Task: estimate the GGA-PBEsol result for Zn$_{2}$CdMg$_{2}$S$_{5}$ (space group R3m, rhombohedral).
Answer: CBM effective mass 0.19 m₀

Task: estimate the HISS result for Zn$_{2}$InTi$_{3}$ (space group P4/mmm, tetragonal).
Answer: near-Fermi-level density of states (DOS, window half-width ≈ 0.2 eV) 0.668 states/eV per atom

Task: estimate the r²SCAN result for Hg$_{3}$CaF$_{8}$ (space group Pm$\bar{3}$m, cubic).
Answer: formation energy from the elements -2.27 eV/atom

Q: What does GGA-PBEsol give for Nb$_{2}$CaSrB$_{8}$ (space group Immm, orthorhombic)?
A: The lowest zone-centre optic mode frequency (negative when imaginary) is 154.8 1/cm.

Task: estimate the GFN1-xTB (tight binding) result for GaN (uniaxially strained by +2.4% along [1$\bar{1}$00]).
Answer: volume per atom 13.1 Å3/atom
Experiment gives unstrained GaN (P63mc) a volume of 11.52 Å³/atom (diffraction).

Q: What does r²SCAN give for AgSrGe$_{3}$ (space group I4mm, tetragonal)?
A: The lattice parameter along the a axis is 4.567 Å, the c is 10.53 Å, the mass per unit volume is 6.253 g/cm^3 and the ⟨d$_{NN}$⟩ is 2.772 Å.

Q: What does optB86b-vdW give for Y$_{4}$As$_{3}$N (space group Pm$\bar{3}$m, cubic) (remark: doubtful: the cell and its end members may not have kept one structure)?
A: The formation energy referenced to the Fm$\bar{3}$m phases of YN and YAs is 301.2 meV atom⁻¹.

Q: What does r²SCAN give for TiAuSi2 (space group P4/mmm)?
A: The formation energy from the elements is -0.18 eV/atom.

Task: estimate the r²SCAN result for SrScAu2Ga2 (space group P-3m1).
Answer: volume per atom 21.6 Å3/atom

Q: What does GGA-PBEsol give for Al$_{4}$N$_{3}$P (space group P3m1, trigonal) (pressurized to 9 GPa)?
A: The calculated band gap is 0.00 eV.

Q: What does r²SCAN give for FeMnNb$_{4}$Ta$_{4}$ (space group Cmmm, orthorhombic) (uniaxially strained by +2.4% along [010]) (remark: without LO-TO splitting)?
A: The highest phonon wavenumber at q = 0 (without LO–TO splitting) is 262 1/cm.

Task: estimate the MACE-MPA-0 (machine-learned potential) result for monoclinic NaRbSb2S4 (space group C2) (remark: doubtful: it relaxed to a cell whose proportions differ from the given one's by over 8%).
Answer: formation energy from the elements -0.68 eV/atom